formula	symmetry	case	observed	method	remark	calculated energy gap [eV]
CoPdFe6Pt2Ni6	#8	-	-	HSE06 hybrid DFT	-	0.00
ordered Ge0.5Si0.5O2	#20	(010) biaxial strain, ε = +1.5%	-	WC	-	4.41
C10H14O4Pt	P-1	-2.4% biaxial strain in the (001) plane, other dimensions held	-	DD-RSH-CAM	-	5.44
Ca2MnO3Br	P4/nmm	-	-	r2SCAN meta-GGA	not the ground state	0.00
Sb2Te3 (antimony telluride)	#164	-	Sb2Te3 (rhombohedral, R-3m): band gap = 0.3 eV	PBEsol+D3(BJ)	-	0.24
ZnCdGe2P2As2	#5	+1.5% [010]/[100] shear strain	-	HSE06 hybrid DFT	-	1.28
Y3ScGeBiSe2	Pm	on the lattice of Y3ScGeBiTe2	-	HSE06 hybrid DFT	-	0.00
intermetallic Au3Al	#139	-	-	HSE06 hybrid DFT	-	0.00
BaLa2MgS5	I4/mcm	+2% uniaxial strain along [110]	-	MS1	-	1.96
intermetallic Rh8Ir	#139	4 GPa	-	PBEsol+DMFT	-	0.00
fluorite calcium fluoride	-	(110) biaxial strain, ε = -1.5%	unstrained CaF2 (Fm-3m): band gap = 12.0 eV	HSE03	-	9.13
NbRuCoPt	Pmmm	+3% biaxial strain in the (001) plane	-	DFT-LDA	-	0.00
Rh3IrAl4	P4/mmm	-	-	MS2	-	0.00
MnCo2Ni9	I4/mmm	I4/mmm order with 67% unlike pairs	-	DFT (PBEsol)	-	0.00
Hf4Pd4TlInSb2	#82	-	-	HSE06 hybrid DFT	-	0.54
Ga2TeSe	P3m1	P3m1 order with 33% unlike pairs	GaTe0.5Se0.5 (alloy, monoclinic, C2/m): band gap = 1.8 eV (nanostructure, photoluminescence)	r2SCAN+D3(BJ)	-	0.56
Y4In2O (yttrium indium oxide)	#11	under biaxial strain of +2% in the (001) plane, other dimensions fixed	-	SOGGA11	-	0.00
Sr2UPbO6 (strontium uranium lead oxide)	#225	-	-	PBEsol+U	-	2.12
intermetallic TaPt6Sn	#123	(001) biaxial strain, ε = -3%	-	HSE06 hybrid DFT	-	0.00
intermetallic AuSnBi	#215	fixed AgSnBi cell	-	HSE06 hybrid DFT	-	0.00
U2PdC2 (uranium palladium carbide)	#139	-	-	HISS	-	0.00
FeGaI6 (iron gallium iodide)	#8	2 GPa	-	GW (G0W0@r2SCAN)	-	2.28
MgScS2 (magnesium scandium sulfide)	#166	-	-	DFT (PBEsol)	-	0.00
Ta2S5	C2/c	-	-	GW (G0W0@HSE06)	-	1.21
AgAl2S4 (silver aluminum sulfide)	#111	under biaxial strain of +1.5% in the (001) plane, other dimensions fixed	-	HISS	-	0.00
Ti2HfMoC4	C2/m	+0.75% biaxial strain in the (001) plane	-	HSE06 hybrid DFT	-	0.00
Li3Hg2In3Se8 (lithium mercury indium selenide)	#81	-	-	DFT (PBEsol)	-	0.90
HfZrPtS6	P3m1	-	-	HSEsol	-	1.25
Mg2Ti2Ir2InAl	#115	under biaxial strain of +1% in the (001) plane, other dimensions fixed	-	GW (G0W0@PBEsol)	-	1.02
InB4NP4	#160	fixed GaB4NP4 cell	-	DFT-LDA	-	0.00
K2Mg2SbBi	#11	-	-	DD-PBE0	-	1.31
BaCaAg2Te2F2	P4mm	-	-	DFT-LDA	-	1.41